Simulation summary

crystal	space group	case	method	remark	mean atomic volume [Å³ per atom]	measured
TiCuIn	P6<sub>3</sub>/mmc, No. 194	-	mBEEF	-	16	-
Au	R-3m	-	vdW-DF-C09	-	17	Au (Fm-3m): volume 16.88 Å³/atom (293 K, diffraction)
MgGa2O4	Cmcm	-	HSE06	-	9	-
ordered IrCo<sub>2</sub>Al<sub>0.5</sub>Ga<sub>2.5</sub>	I4/mmm, No. 139	-	HSE06	doubtful	13	-
V<sub>3</sub>Ru	Cmcm, No. 63	-	PET-MAD-S 1.6 (machine-learned potential)	-	13	-
V<sub>2</sub>Rh<sub>3</sub>	Immm, No. 71	external pressure of 16 GPa	HSE06	-	13	-
TiNbMoSi	P4mm, No. 99	-	MS0	-	16	-
BaSrHgAs2	Cmc21	-	r²SCAN	-	31	-
ordered Sn<sub>2.5</sub>Ge<sub>0.5</sub>Si<sub>2</sub>C	Cm, No. 8	under biaxial strain of -2% in the (001) plane	PBEsol	-	21	-
PdPt<sub>3</sub>Te<sub>4</sub>	C2/m, No. 12	-	HSE06	-	22	-
MnCoZn<sub>4</sub>	P4/mmm, No. 123	-	PBEsol	-	13	-
Y<sub>2</sub>Ir<sub>2</sub>In	Immm, No. 71	under biaxial strain of -1.5% in the (100) plane	MS-PBEl	-	21	-
ordered Si<sub>0.5</sub>Ge<sub>0.375</sub>Sn<sub>0.125</sub>	Pm, No. 6	-	r²SCAN+SOC	-	23	-
Ti<sub>10</sub>PbSi	C2/m, No. 12	-	LDA	-	16	-
KRbCdSnCl6	R3	-	r²SCAN	-	30	-
Sc<sub>3</sub>CoAl<sub>3</sub>Ge<sub>2</sub>	P-62m, No. 189	under biaxial strain of +1% in the (10-10) plane	SCAN+rVV10	-	17	-